DFT results

[r²SCAN] normal spinel Mg2O4Sn: magnetic moment = 0.00 μB/atom
[r²SCAN] Zn17CrW18N36 (space group C2/m), (201) surface (remark: perhaps lowered by a distortion): surface energy = 2.14 J/m2
[r²SCAN] Y15Bi16MoO48 (space group R3) (remark: the magnetic order is undecided): magnetic moment = 0.04 μB/atom
[r²SCAN+U] Ge2NiO12Te2 (space group P-1, No. 2): density = 5.44 g/cm³
[r²SCAN] Sc2CuGe (scandium copper germanide) (space group P2_1/m, No. 11), (11-2) facet: work function = 3.85 eV
[r²SCAN] intermetallic NbRu6Al5 (space group Immm, No. 71): volume = 13.7 Å³/atom
[r²SCAN] LaAuSb2 (lanthanum gold antimonide) (space group P4/nmm, No. 129), neutral La vacancy: change of the net moment by a vacancy = 0.00 μB
[r²SCAN] Zr5Ga2C3 (zirconium gallium carbide) (space group R-3m, No. 166), Be interstitial: binding energy of one added Be atom = 0.68 eV, volume that one added Be atom takes up = 0.7 Å³, change of the cell's net moment with one Be atom added = 0.00 μB
[DFT-LDA] NbGeSb (space group P4/nmm): formation energy = -0.42 eV/atom
[HSE06, as a correction to r²SCAN+rVV10] Cu2HgIn2S5 (copper mercury indium sulfide) (space group C222_1, No. 20), (100) facet: ionisation energy by HSE06 at the most stable face = 5.21 eV, electron affinity by HSE06 = 4.08 eV
[r²SCAN+rVV10] BaO7Si2Zn2 (space group Cmcm, No. 63): volume = 13.8 Å³/atom [experiment: BaO7Si2Zn2 (Cmc21): volume 13.93 Å³/atom (diffraction)]
[r²SCAN] YRh2Ge2 (yttrium rhodium germanide) (space group I4/mmm, No. 139): formation energy = -0.96 eV/atom
[r²SCAN] intermetallic MoRu3 (0001) surface (space group P-6m2, No. 187): adsorption energy of whole H2O in r2SCAN = -0.51 eV
[HSE] Sb2OSe2 (space group C2/m): calculated least direct gap = 1.56 eV
[HSE] pyroxene CaGe2O6Zn: formation energy = -2.03 eV/atom
[r²SCAN+rVV10] ordered CdTe0.2S0.8 (312) surface (space group I-4, No. 82): surface energy = 0.52 J/m2
[r²SCAN] Y5Pt2Bi (space group I4/mcm): formation energy = -1.02 eV/atom
[r²SCAN] SrLaAl4 (space group F-43m): magnetic moment = 0.00 μB/atom
[r²SCAN+rVV10] As2Sb4Se3 (space group P-3m1, No. 164): bulk modulus = 36 GPa
[r²SCAN+rVV10] chalcopyrite CdSiAs2 (space group I-42d): formation energy = -0.19 eV/atom [experiment: formation enthalpy -74.5 kJ/mol]
[r²SCAN+rVV10] Sc2S (space group P4/nmm): density = 3.31 g/cm³, energy above competing phases = 22 meV/atom, cohesive energy = 5.26 eV/atom, states at Fermi level = 0.41 per eV per atom
[r²SCAN] intermetallic Nd3Ru2Ga3 (space group Cmcm, No. 63): formation energy = -0.58 eV/atom
[r²SCAN] intermetallic Ba5Pd6 (space group Cmmm, No. 65): bulk modulus = 38 GPa
[r²SCAN+rVV10] ordered NaI0.5Cl0.5 (space group R-3m, No. 166): magnetic moment = 0.00 μB/atom